* cubic barium zirconate, biaxially strained by +1.5% in the (001) plane: PBE0 computed minimum direct band gap 5.597 eV; vs observed: unstrained BaZrO3 (cubic perovskite, Pm-3m): smallest direct gap 4.89 eV (UV-visible transmittance)
* TiTa (space group Cmmm, orthorhombic): revPBE density of states at the Fermi level 1.871 states/eV per atom, avg. Fermi velocity vF 3.429 10⁵ m/s
* Mn3Fe2Ni5 (space group P4/mmm), +1.5% biaxial strain in the (001) plane: DFT-LDA N(E) within ~0.2 eV of EF 0.949 states/eV per atom, spin polarization near EF -53.66 %, maximum local spin moment 3.419 μ_B
* ScCu₂GaO₄ (space group P312, trigonal): DFT (PBEsol) lattice parameter a 5.357 Å, cell length c 11.39 Å, crystal density 5.382 g/cm^3, mean nearest-neighbour distance 1.886 Å
* HfPtSi (space group F4̄3m, cubic): rVV10 mh* (harmonic average over directions) 0.395 mₑ, modulus of rigidity (Hill average) 58.77 GPa, modulus of elasticity (Hill average) 156.5 GPa, second-order elastic constant C11 209.7 GPa, second-order elastic constant C12 126.7 GPa
* GeZrO₄ (space group P2₁/c, monoclinic): LAK (remark: doubtful: it includes the strain energy of another functional's geometry) total-energy difference E − E_P4̄m2 -184.3 meV atom⁻¹
* Ag₂Cu₃InSn₂ (space group Pm, monoclinic), biaxially strained by +2% in the (100) plane: r2SCAN meta-GGA average volume per atom 18 Å^3/atom
* MoTi₂NbN₄ (space group P2/m, monoclinic), using the ZrTi₂NbN₄ cell parameters: rev-vdW-DF2 N(E) within ~0.2 eV of EF 0.513 states/eV per atom
* InAl₇N₈ (space group Pm, monoclinic): DFT (PBE) crystal density 3.837 g/cm^3, mean nearest-neighbour distance 1.911 Å, lattice parameter a 5.518 Å, lattice parameter b 3.176 Å, cell length c 10.26 Å, lattice angle β of the conventional cell 90.01 deg
* titanium trichloride (TiCl₃), two-dimensional (2D) nanosheet: HSE06 hybrid DFT maximum local spin moment 0.892 μ_B
* MgCo3O4 (space group P3m1): DFT (PBEsol) (remark: doubtful) magnetic moment per atom 1.1 μB/atom
* Ti₃Ni₃Al₂ (space group Pm, monoclinic): DFT (PBEsol) computed Eg 0.0 eV